[r²SCAN] BaMg(CO3)2 in R-3c: shear modulus = 29 GPa, Young's modulus = 77 GPa
[HSEsol] AlTaO4 in C2/m: volume = 11.5 Å³ per atom [measured: volume 11.73 Å³/atom (diffraction)]
[r²SCAN] NiPd4 in I4/mmm: largest atomic moment = 1.11 μB, magnetisation = 0.36 T, size of the spin polarisation at Fermi level = 63 %, lead of parallel spins over the best other order = 17 meV per magnetic atom
[r²SCAN] Na4WO5 in P-1: energy of formation = -2.17 eV per atom
[r²SCAN] rock salt SrS, NM calculation: calculated band gap = 2.93 eV [measured: SrS (Fm-3m): band gap 4.1 eV (298 K)]
[r2SCAN+rVV10] SrSc2Te4 in Pnma, (101) surface: surface energy = 0.69 J/m²
[r²SCAN] NpGaGe2 in P4/mmm: mean energy of a set of vacancies = 1.03 eV
[HSE06] SrZnFe(PO4)2 in P-1: calculated least direct gap = 3.79 eV, density = 4.20 g/cm³, energy above competing phases = 22 meV/atom